First-principles data

According to PBE, Sc₂Ge₂Se₅ [P3̄m1] has a calculated minimum direct band gap of 0.819 eV.

Experiment gives AlGaO3 (alloy, R-3c) a band gap of 6.45 eV (film, XPS energy-loss onset). According to PBE, AlGaO₃ [R3̄] (+3% biaxial strain parallel to (0001)) has a calculated minimum direct band gap of 3.482 eV.

According to GW (G0W0 from PBE), ordered Hf₀.₅Ti₀.₅O₂ [I4̄m2] (at 12 GPa) has a calculated minimum direct band gap of 4.422 eV.

According to HSE06@PBE, W₂TeO₉ [Cmmm] (uniaxial strain ε = -2.4% along [100]) has a calculated minimum direct band gap of 3.105 eV.

According to HSE03, ordered W₀.₂₅Mo₀.₇₅S₂ [Cm] (uniaxial strain ε = +0.5% along [001]) has a calculated minimum direct band gap of 1.921 eV.

According to r²SCANh, Hf2ZrS3Se3 [P3m1] (+1.5% biaxial strain in the (0001) plane) has a calculated minimum direct band gap of 1.962 eV.

At the PBE level, SrPbHfTiO6 [I-4] (-2% biaxial strain in the (100) plane) shows a calculated minimum direct band gap of 2.576 eV.

Experimentally, unstrained SiO2 (P42/mnm) has an optical gap of 8.75 eV (single crystal, 290 K, optical absorption threshold). According to HSE06@PBE, SiO₂ [Cmcm] (+1% biaxial strain parallel to (100)) has a calculated minimum direct band gap of 7.234 eV.

According to r2SCAN, Sc5AlN6 [P31m] (on the lattice of In5AlN6) has a calculated minimum direct band gap of 3.331 eV.

According to GW (G0W0 from PBEsol), ZrSiO₄ [Cmmm] has a calculated minimum direct band gap of 3.220 eV.

At the HSE06@PBE level, CsKBrI [P4mm] (-2% biaxial strain in the (100) plane) shows a calculated minimum direct band gap of 5.008 eV.

According to HSEsol, CuGaCl4 [P2/m] has a calculated minimum direct band gap of 2.263 eV.

According to GFN1-xTB (tight binding), ordered Ge₀.₂Si₀.₈ [R3m] has a calculated minimum direct band gap of 1.075 eV.

According to PBE, YSc6InN8 [C2/m] (+0.8% uniaxial strain along [001]) has a calculated minimum direct band gap of 0.411 eV.

According to PBE+D3(BJ), ordered WSe₁.₇₅Te₀.₂₅ [P3m1] (-1.5% biaxial strain parallel to (0001)) has a calculated minimum direct band gap of 1.238 eV.

At the HSE03 level, InGa₃AlP₅ [R3m] shows a calculated minimum direct band gap of 1.895 eV.

According to PBE, Rb₂Sn₂Cl₃I₃ [Pmmm] (at 0.5 GPa) (remark: doubtful: the gap is so narrow that the bands may be crossed or inverted) has a calculated minimum direct band gap of 0.045 eV.

At the HSE06@PBE level, LaBiO₃ [R3c] (+2% uniaxial deformation along [0001], cell otherwise fixed) shows a calculated minimum direct band gap of 4.378 eV.

Experimentally, LiGaO2 (Pna21) has an optical gap of 5.6 eV (at an unstated temperature, on a sample made by ion exchange). At the PBE level, LiGaO₂ [I4₁/amd] shows a calculated minimum direct band gap of 3.478 eV.

At the LDA level, Hf₃SnO₈ [Amm2] (+2.4% biaxial strain parallel to (001)) shows a calculated minimum direct band gap of 2.618 eV.

At the HSE06 level, ZrCl₄ [C2/c] (cell parameters taken from TiCl₄) shows a calculated minimum direct band gap of 4.628 eV.

According to PBEsol, NaLiNb₂O₆ [R3] has a calculated minimum direct band gap of 3.155 eV.

At the SCAN level, SnGe4Se5 [Cm] shows a calculated minimum direct band gap of 0.191 eV.

At the LDA level, YGe₂InTe₅ [P3m1] (-1% biaxial strain parallel to (0001)) (remark: doubtful: the gap is so narrow that the bands may be crossed or inverted) shows a calculated minimum direct band gap of 0.689 eV.